Calculations on cubic trihafnium tetranitride with r2SCAN+D4 yield a ΔEf of -1.86 eV atom⁻¹. Calculations on rutile tin(IV) oxide (on the r2SCAN structure) with PBE0 yield a calculated lowest direct bandgap of 3.55 eV. In the lab, it shows a band gap of 3.6 eV (bulk). Calculations on chalcopyrite CdGeP2 (I-42d) (on the r2SCAN structure) with HSE06 with spin-orbit coupling yield a calculated bandgap energy of 1.67 eV. Experiment gives it a band gap of 1.8 eV. Calculations on CdCl2-type NiCl2 (R-3m) with optB86b-vdW (remark: in its own antiferromagnetic order) yield a net magnetic moment μ of 0.00 μ_B/atom. Calculations on orthorhombic strontium tetraborate (SrB₄O₇) (Pmn2₁) with HSE06+D3 yield a unit cell dimension a of 10.646 Å, a unit-cell edge length b of 4.396 Å and a unit-cell parameter c of 4.205 Å. As measured, it has a = 10.724, b = 4.447, c = 4.239 Å (diffraction, on the paper's own axes). Calculations on stannite-type copper cobalt tin sulphide with vdW-DF2 (remark: in its own antiferromagnetic order) yield a net magnetic moment μ of 0.00 μ_B/atom. Calculations on FeSb2O4 (P42/mbc) with HSE06 yield a calculated bandgap energy of 2.05 eV. With vdW-DF-cx, we obtain for alpha-KHF2 (I4/mcm) a unit cell dimension a of 5.688 Å and a unit-cell parameter c of 6.805 Å. Experiment gives it a = 5.67, c = 6.81 Å (tetragonal).